Simulation summary

Q: What does DFT (r2SCAN) give for PbTaSe2 (lead tantalum selenide) in P-6m2?
A: The volume is 23.4 Å³ per atom.
Measurements on it find a volume of 23.96 Å³/atom (diffraction).

Task: estimate the DFT (r2SCAN) result for LaTiPO in P4/nmm.
Answer: volume 18.9 Å³ per atom

Task: estimate the r2SCAN+rVV10 result for LiTlBiCl5 (lithium thallium bismuth chloride) in C2/c.
Answer: volume 29.0 Å³ per atom

Q: What does r2SCAN+rVV10 give for Sr5Bi2OS in P4/mmm?
A: The volume is 31.1 Å³ per atom.